Ba2V2Te2O11 [P21/m]
functional: r²SCAN
lattice parameter a: 7.525 Å
lattice parameter b: 7.684 Å
lattice parameter c: 9.629 Å
lattice parameter β: 93.81 degrees

α-potassium nitrate
functional: revPBE+D3
lattice parameter a: 6.486 Å
lattice parameter b: 5.526 Å
lattice parameter c: 9.299 Å
experimental value: a = 6.431, b = 5.414, c = 9.166 Å (298 K, diffraction, on the paper's own axes)

rhombohedral potassium iodate
functional: r²SCAN
lattice parameter a: 6.241 Å
lattice parameter c: 7.949 Å

tetragonal Cu<sub>2</sub>CeSi<sub>2</sub> [I4/mmm]
functional: r²SCAN
lattice parameter a: 4.065 Å
lattice parameter c: 9.925 Å
experimental value: a = 4.102, c = 9.925 Å (ThCr2Si2 type, polycrystal, annealed sample, <200 ppm Fe, X-ray Guinier powder)

rock-salt SrO [Fm-3m]
functional: BEEF-vdW
lattice parameter a: 5.222 Å
experimental value: a = 5.16 Å (cubic)

B33 PdZr
functional: OFR2
lattice parameter a: 3.360 Å
lattice parameter b: 10.333 Å
lattice parameter c: 4.314 Å

orthorhombic silicon diselenide [Ibam]
functional: B3LYP
remark: it relaxed far from the starting structure
lattice parameter a: 10.266 Å
lattice parameter b: 17.282 Å
lattice parameter c: 5.999 Å
experimental value: a = 5.998, b = 9.669, c = 5.851 Å (diffraction, on the paper's own axes)

tetragonal K<sub>2</sub>CeP<sub>2</sub>O<sub>8</sub> [I4<sub>1</sub>/amd]
functional: rVV10
lattice parameter a: 6.913 Å
lattice parameter c: 17.856 Å
experimental value: a = 7.032, c = 16.68 Å (diffraction)